[r2SCAN+rVV10, corrected for spin-orbit coupling] Ba2GdInTe5 [Cmc21]: calculated band gap = 0.82 eV
[RPBE] MgGa2S4 (magnesium gallium sulfide) [C2/c]: high-frequency dielectric constant = 5.34
[DD-r2SCANH with spin-orbit coupling] diamond-cubic germanium [Fd-3m], on the r2SCAN structure: calculated minimum vertical gap between the valence and conduction bands = 0.52 eV
[PBE+D3] cubic cesium trichlorostannate [Pm-3m]: unit cell dimension a = 5.563 Å [experimental value: a = 5.504 Å (diffraction)]